In experiments on Nb1 Se2 (P63/mmc), the volume is 21.44 Å³/atom (diffraction).
Q: What does vdW-DF-cx give for Nb1 Se2 (P6_3/mmc)?
A: The volume is 21 Å³ per atom.

Q: What does DFT-PBEsol give for Na4Ba5Pd5 (Pm)?
A: The volume is 32 Å³ per atom.

Task: estimate the r²SCAN+rVV10 result for La1 Rh1 Se1 (P2_13).
Answer: formation energy -1.2 eV per atom

Task: estimate the r²SCAN+rVV10 result for Ba1 Hf1 N2 (P4/nmm).
Answer: volume 18 Å³ per atom